First-principles data

WTe2, free-standing 2D crystal, -1.6% uniaxial strain in its plane, at right angles to a shortest lattice vector; CHGNet 0.3.0 (machine-learned potential); lowest q = 0 optical phonon frequency ν_opt (minus sign if imaginary): 85.07 cm-1
HfSnO4 [P-4m2]; GGA-PBE (remark: doubtful: the cell is unstable against strain in DFT); C11: 289.0 GPa; C12: 232.9 GPa; C13: 63.71 GPa; C33: 221.5 GPa; C44: -179.7 GPa
HfZrTa3NbC6 [Cm], +2.25% uniaxial strain along [001], other dimensions held; GGA-PBEsol; DOS near E_F (about ±0.4 eV): 0.306 states/eV per atom; elastic strain energy: 9.644 meV atom⁻¹; σ (uniaxial, tension positive): 12.10 GPa
tetragonal Cs3MgCl5 [I4/mcm]; SevenNet-l3i5+D3(BJ) (machine-learned potential); shear modulus (VRH average): 7.44 GPa; modulus of elasticity (Hill average): 18.83 GPa; C11: 20.76 GPa; C12: 8.36 GPa; C13: 10.33 GPa; C33: 20.65 GPa
fluorite MgF2, -3% uniaxial strain along [110]; rSCAN; lowest q = 0 optical phonon frequency ν_opt (minus sign if imaginary): 216.7 cm-1
cubic SrTiO3 [Pm-3m], on the lattice of BaTiO3; GW (G0W0@PBEsol); theoretical minimum direct band gap: 3.577 eV; vs expt.: unstrained SrTiO3 (cubic perovskite, Pm-3m): smallest direct gap = 3.77 eV (single crystal, 300 K, spectroscopic ellipsometry)
Ta2Al3C4 [P63/mmc], +2% uniaxial strain along [1-100], other dimensions held; r²SCAN; mean NN distance: 2.063 angstrom; minimum first-shell distance around Ta: 2.215 angstrom; maximum first-shell bond length around tantalum: 2.493 angstrom
Sb2SeTe2, free-standing 2D crystal, +1% biaxial strain in its plane; GGA-PBE; mean NN distance: 2.985 angstrom; vertical distance between the top and bottom atoms: 7.215 angstrom; minimum first-shell distance around Te: 3.017 angstrom; maximum first-shell bond length around tellurium: 3.192 angstrom
tetragonal ordered Ba0.5Sr0.5HfO3 [I-42m]; MACE-MPA-0 (machine-learned potential); formation enthalpy: -3.53 eV atom⁻¹
InGa2SbAs2 [P3m1]; LDA; theoretical density: 5.634 g/cm3; mean NN distance: 2.509 angstrom; length of lattice vector a: 4.179 angstrom; cell length c: 10.25 angstrom; avg. NN distance at the Sb site (4 neighbors): 2.595 angstrom
rhombohedral CdPSe3 [R-3], +1% biaxial strain in the (0001) plane; HSE06@PBE; theoretical E_g: 1.94 eV; vs expt.: unstrained CdPSe3 (rhombohedral, R-3): band gap = 2.28 eV
orthorhombic ordered TiGe0.5Si1.5 [Aem2], on the lattice of W2GeSi3; GGA-PBE; DOS near E_F (about ±0.4 eV): 0.780 states/eV per atom
cubic Ge3N4 [I-43d]; GGA-PBE; lowest q = 0 optical phonon frequency ν_opt (minus sign if imaginary): 143.3 cm-1
orthorhombic TaW3 [Cmmm]; PET-OMAD-S (machine-learned potential); incompressibility: 262 GPa
tetragonal Th2InH4 [I4/mcm], on the lattice of Th2AlH4; r²SCAN; mean NN distance: 2.210 angstrom; avg. NN distance at the In site (18 neighbors): 3.191 angstrom
As2InB3N6 [P3m1]; PBE+D3(BJ); theoretical E_g: 0.00 eV